| compound | symmetry | case | method | remark | result | experimental value |
|---|---|---|---|---|---|---|
| YScAlN3 | Imm2, no. 44 | P = 8 GPa | SCAN | doubtful | electron band mass 0.31 m_e | - |
| GeSi2O6 | C222, no. 21 | -0.8% uniaxial deformation along [001] | vdW-DF-cx | - | volume per atom 14.7 Å³ per atom | - |
| ordered MgS0.25Se0.75 | Pm, no. 6 | -2.4% uniaxial deformation along [001] | PBEsol | - | total energy per atom referenced to zero strain 1.926 meV per atom; longitudinal stress in uniaxial tension (+) or compression (−) -0.979 GPa | - |
| V3Ru2Rh3 | Pbam | - | PBE | - | net magnetization 0.00 Bohr magnetons per atom | - |
| AgPd2AuIn2 | P3m1, no. 156 | - | MACE-MPA-0 (machine-learned potential) | - | softest optical mode frequency at q = 0 (negative if unstable) 58.03 cm-1 | - |
| GeSe | - | sheet, in-plane strain: +2%, biaxial | PW91 | - | ionization potential 4.99 eV | - |
| Mg2Cu3O5 | I-4m2 | - | PBE | - | net magnetization 0.00 Bohr magnetons per atom | - |
| ordered In0.5Ga0.5Se | P63mc, no. 186 | - | PBE0@PBE | - | calculated bandgap 1.77 eV | - |
| ordered GaTe0.5Se0.25S0.25 | P3m1, no. 156 | - | PBEsol+D3(BJ) | doubtful: the gap is so narrow that the bands may be inverted | harmonic average of the effective mass of holes over crystal directions 0.174 m_e | - |
| Li2N2S3O3 | C2, no. 5 | +1% uniaxial deformation along [100] | r2SCAN | - | volume per atom 14.6 Å³ per atom | - |
| ZrSiO4 | Cmmm | at 6 GPa | PBEsol | - | a-axis lattice constant 6.327 Å; cell parameter along the b axis 6.490 Å; length of lattice vector c 2.939 Å; theoretical density 5.045 g/cc; mean nearest-neighbour distance 1.842 Å; shortest Si–X distance (X in the first shell) 1.759 Å | ZrSiO4 (zircon, I41/amd) at ambient pressure: density = 4.7 g/cm³ (mineral) |
| CoSi2 | Fm-3m, no. 225 | same cell size and shape as RuSi2 | AM05 | - | electronic DOS in a window of about ±0.2 eV centered on the Fermi energy 0.478 states/eV per atom; Fermi-surface average of vF 5.993 10⁵ m/s; largest atomic spin magnetic moment 0.000 μB | - |
| Sb2Te3 | R-3m, no. 166 | under biaxial strain of -1.5% in the (0001) plane | PBE+D3(BJ) | - | a-axis lattice constant 4.208 Å; length of lattice vector c 30.36 Å; theoretical density 6.702 g/cc; mean nearest-neighbour distance 3.021 Å; shortest Sb–X distance (X in the first shell) 2.992 Å; maximum distance from Sb to its first-shell neighbors 3.138 Å | unstrained Sb2Te3 (R-3m): a = 4.271, c = 30.459 Å (single crystal, single-crystal XRD); unstrained Sb2Te3 (rhombohedral, R-3m): density = 6.52 g/cm³ (298 K) |
| LiNb2AgO6 | R32 | +1% uniaxial strain along [0001] | PBE | - | total energy per atom referenced to zero strain 0.634 meV per atom; longitudinal stress in uniaxial tension (+) or compression (−) 1.715 GPa | - |
| ordered PbS0.2Te0.8 | I4/mmm, no. 139 | P = 4 GPa | CHGNet 0.3.0 (machine-learned potential) | - | volume per atom 31.0 Å³ per atom | - |
| VCl3 | - | sheet | PBE | not the ground state | mean nearest-neighbour distance 2.390 Å; height difference Δz between the highest and lowest atoms 2.740 Å; a-axis lattice constant 6.111 Å; mean bond length between the V site and its 6 nearest neighbours 2.390 Å | - |
| Ba2SnTiO6 | P4/mmm, no. 123 | under biaxial strain of +4.5% in the (001) plane | LDA | - | calculated min. direct gap 1.961 eV | - |
| LuRbTe2 | I4/mcm, no. 140 | - | PBEsol | - | heat of formation -1.11 eV per atom | - |
| Mg3ZnO4 | Pm-3m | at 15 GPa | PBE+D4 | - | calculated bandgap 2.49 eV | - |
| HfNbC2 | R-3m | - | PET-OMat-S (machine-learned potential) | - | heat of formation -0.79 eV per atom | - |
| SnZrGe2Si2N8 | Pm, no. 6 | under biaxial strain of -3% in the (010) plane | PBE | - | maximum distance from Sn to its first-shell neighbors 2.044 Å; (010) out-of-plane strain 1.290 % | - |
| CaHfAg2Sn4 | P4/mmm | - | PET-OMat-S (machine-learned potential) | - | volume per atom 23.2 Å³ per atom | - |
| TaW4Mo3 | Cmmm, no. 65 | - | PBEsol | - | volume per atom 15.8 Å³ per atom | - |
| half-Heusler NbFeSb | - | - | PET-OMat-S (machine-learned potential) | - | softest optical mode frequency at q = 0 (negative if unstable) 204.7 cm-1 | - |
| orthorhombic tridymite (SiO2) | C2221 | +4.5% uniaxial strain along [010], other dimensions held | PBEsol | without LO-TO splitting | ω_max(Γ) 1226 cm-1 | unstrained SiO2 (rutile (stishovite), P42/mnm): highest zone-centre phonon = 967 cm⁻¹ (Raman scattering) |
| rock-salt TiN | - | +0.8% uniaxial deformation along [111] | r2SCAN | - | electronic DOS in a window of about ±0.2 eV centered on the Fermi energy 0.399 states/eV per atom; Fermi-surface average of vF 7.400 10⁵ m/s | - |
| NaMn2InTe4 | I-42m, no. 121 | - | optB88-vdW | - | net magnetization 0.00 Bohr magnetons per atom | - |
| HgZn3S3Te | Cm | -1.5% uniaxial strain along [001] | r2SCAN | - | volume per atom 23.0 Å³ per atom | - |
| wurtzite BP | - | under biaxial strain of +0.5% in the (0001) plane | r2SCAN | - | a-axis lattice constant 3.204 Å; length of lattice vector c 5.288 Å; theoretical density 2.952 g/cc; mean nearest-neighbour distance 1.965 Å; shortest P–X distance (X in the first shell) 1.965 Å; maximum distance from P to its first-shell neighbors 1.981 Å | unstrained BP (cubic, F-43m): density = 2.9 g/cm³ (298 K) |
| GaAlAs2 | P3m1 | - | PBEsol | - | volume per atom 23.0 Å³ per atom | - |
| LuSBr | Pmmn, no. 59 | - | rVV10 | - | heat of formation -2.15 eV per atom | - |
| YAlO3 | I4/mcm, no. 140 | P = 2 GPa | PBE | doubtful: it includes the strain energy of another functional's geometry | enthalpy with the R-3c phase taken as zero 20.75 meV per atom | - |